## vacancy-ordered double perovskite Cs<sub>2</sub>TeBr<sub>6</sub>
HSE06 results
lattice parameter a: 11.21 angstrom
mass density: 4.117 g/cc
average nearest-neighbor distance ⟨d<sub>NN</sub>⟩: 2.984 angstrom
shortest interatomic distance d<sub>min</sub>: 2.704 angstrom
measured: a = 10.869 Å (powder, synchrotron X-ray diffraction)

## monoclinic In<sub>3</sub>Ga<sub>3</sub>P<sub>4</sub>Sb<sub>2</sub> [Cm]
MACE-MPA-0 (machine-learned potential) results
shear modulus (VRH average): 27.76 GPa
modulus of elasticity (Hill average): 71.95 GPa
highest Gamma-point phonon wavenumber of the calculated cell: 325.1 cm-1
ΔE<sub>mix</sub> vs. Cm Ga<sub>3</sub>P<sub>2</sub>Sb and Cm In<sub>3</sub>P<sub>2</sub>Sb: 6.212 meV per atom
ν (Hill average): 0.296
empirically estimated Vickers hardness: 4.191 GPa

## orthorhombic GeSi<sub>3</sub>(001) slab [Pmmn], H-capped slab of thickness 16.4 Å
LDA results
theoretical bandgap energy: 0.9 eV

## hexagonal WCo(10-10) slab [P6<sub>3</sub>/mmc], d<sub>slab</sub> = 4.1 Å
PBEsol results
density of electronic states g(E) within roughly 0.2 eV on either side of the Fermi level: 1.477 states/eV per atom